DFT results

Compound; Space group; measured; Method; Remark; Result
CoCrVO5; C2/c; -; r2SCAN+U; -; "site magnetic moment (max.) 2.58 μB; saturation magnetization 0.00 T; magnetic energy difference ΔE = E_other − EFM (lowest-energy other order) -18.5 meV per magnetic atom"
GaVMn2; Fm-3m; ordered moment = 1.28 μB (for Mn, with roughly 8% anti-site disorder, at 6 K, by neutron diffraction), net moment = 0.47 μB/atom (at 5 K, on a polycrystal); r²SCAN; -; "site magnetic moment (max.) 3.38 μB; saturation magnetization 0.93 T; unsigned degree of spin polarisation at EF 5 %"
RuPdO4; Cmmm; -; r²SCAN; -; "site magnetic moment (max.) 0.98 μB; saturation magnetization 0.00 T; unsigned degree of spin polarisation at EF 0.0 %; magnetic energy difference ΔE = E_other − EFM (lowest-energy other order) -55 meV per magnetic atom"
Pt3NiMn4; P4/mmm; -; PBE; -; "site magnetic moment (max.) 3.53 μB; saturation magnetization 0.00 T; unsigned degree of spin polarisation at EF 0.0 %; magnetic energy difference ΔE = E_other − EFM (lowest-energy other order) -316 meV per magnetic atom"
Ni3Ge(BO3)2(CO3)2; R-3; -; r²SCAN; the magnetic order is undecided; "site magnetic moment (max.) 1.68 μB; saturation magnetization 0.13 T; magnetic energy difference ΔE = E_other − EFM (lowest-energy other order) -4 meV per magnetic atom"
lithium manganese arsenate; Cmcm; -; r2SCAN+U; -; "site magnetic moment (max.) 4.24 μB; saturation magnetization 0.00 T; magnetic energy difference ΔE = E_other − EFM (lowest-energy other order) -16 meV per magnetic atom"
MnCeO3; Pnma; -; PBE; -; "site magnetic moment (max.) 3.17 μB; saturation magnetization 0.64 T; unsigned degree of spin polarisation at EF 73 %; magnetic energy difference ΔE = E_other − EFM (lowest-energy other order) -25 meV per magnetic atom"
NH4FeO2; I-42d; -; r²SCAN; -; "site magnetic moment (max.) 3.53 μB; saturation magnetization 0.00 T; magnetic energy difference ΔE = E_other − EFM (lowest-energy other order) -441 meV per magnetic atom"
PbMnO3; R3; -; r2SCAN+U; -; "site magnetic moment (max.) 2.60 μB; saturation magnetization 0.53 T; magnetic energy difference ΔE = E_other − EFM (lowest-energy other order) 6 meV per magnetic atom"
MoCsCl4; P4/mbm; -; r2SCAN+rVV10; -; "site magnetic moment (max.) 1.96 μB; saturation magnetization 0.00 T; magnetic energy difference ΔE = E_other − EFM (lowest-energy other order) -19 meV per magnetic atom"
TiCrF6; R-3; -; r2SCAN+rVV10; -; "site magnetic moment (max.) 2.47 μB; saturation magnetization 0.00 T; magnetic energy difference ΔE = E_other − EFM (lowest-energy other order) -2 meV per magnetic atom"
MoCoSr2O6; C2/m; -; PBE+U; -; "site magnetic moment (max.) 2.58 μB; saturation magnetization 0.00 T; magnetic energy difference ΔE = E_other − EFM (lowest-energy other order) -1 meV per magnetic atom"
Sc2FeCo3; R-3m; -; PBE; -; "site magnetic moment (max.) 2.17 μB; saturation magnetization 0.63 T; unsigned degree of spin polarisation at EF 44 %; magnetic energy difference ΔE = E_other − EFM (lowest-energy other order) 30 meV per magnetic atom"
PdFeCu3O8; C2; -; r²SCAN; -; "site magnetic moment (max.) 2.20 μB; saturation magnetization 0.00 T; magnetic energy difference ΔE = E_other − EFM (lowest-energy other order) -34 meV per magnetic atom"
CoCaN; P4_2/mmc; -; PBEsol; -; "site magnetic moment (max.) 0.82 μB; saturation magnetization 0.00 T; unsigned degree of spin polarisation at EF 0.0 %; magnetic energy difference ΔE = E_other − EFM (lowest-energy other order) -37 meV per magnetic atom"
Co2V2O7; C2/m; -; r2SCAN+U; -; "site magnetic moment (max.) 2.56 μB; saturation magnetization 0.00 T; magnetic energy difference ΔE = E_other − EFM (lowest-energy other order) -46 meV per magnetic atom"